Calculated properties

Al2AsSb [F-43m, cubic] ((001) in-plane biaxial strain of -1%) was studied in GGA-PBEsol, where its atomic volume equals 25.8 Å³ per atom.
W3Mo [P2/m, monoclinic] was studied in r²SCAN, where its average DOS within approximately ±0.2 eV of the Fermi level equals 0.437 states/eV per atom and its average Fermi velocity equals 7.868 10⁵ m/s.
Al3As2Sb [P3m1, trigonal] was studied in HSE, where its calculated electronic band gap equals 1.34 eV.
zinc telluride was studied in PBE0, where its calculated direct band gap equals 2.612 eV. In experiments on it, the band gap is 2.26 eV (298 K).
Within LDA+SOC, Mg4CBr4 [I4/mmm, tetragonal] (at 1.5 GPa) is found to have a calculated direct band gap of 0.906 eV.
Within GGA-PBE, SrAl2HfO6 [Imm2, orthorhombic] (in the unit cell of SrAl2TiO6) is found to have a mean nearest-neighbour distance of 1.965 Å and a mean distance between the hafnium site and the 5 closest atoms of 2.112 Å.
ditantalum pentoxide [Pmm2, orthorhombic] (+3% uniaxial deformation along [010]) was studied in GGA-PBEsol, where its atomic volume equals 12.6 Å³ per atom. When unstrained Ta2O5 (Pmmm) is measured, the volume is 12.73 Å³/atom (diffraction).
Within PET-OMat-S+D3(BJ) (machine-learned potential), MnBi2Te4 [R-3m, rhombohedral] (remark: not the ground state) is found to have an atomic volume of 30.6 Å³ per atom. When it is measured, the volume is 31.69 Å³/atom (diffraction).